Computed values

monoclinic Hf3CN2 (space group C2/m, no. 12), C2/m chemical order, 50% hetero-pairs / DFT-PBEsol / electronic density of states near the Fermi level (within about 0.4 eV): 0.251 states/eV per atom
spinel iron thiochromite / vdW-DF-cx / electronic density of states near the Fermi level (within about 0.4 eV): 0.488 states/eV per atom / electron spin polarization in an energy window around EF: 87.97 % / highest spin moment of any atom: 3.074 μ_B [measured: ordered moment = 4.2 μB (powder, for Fe, neutron diffraction)]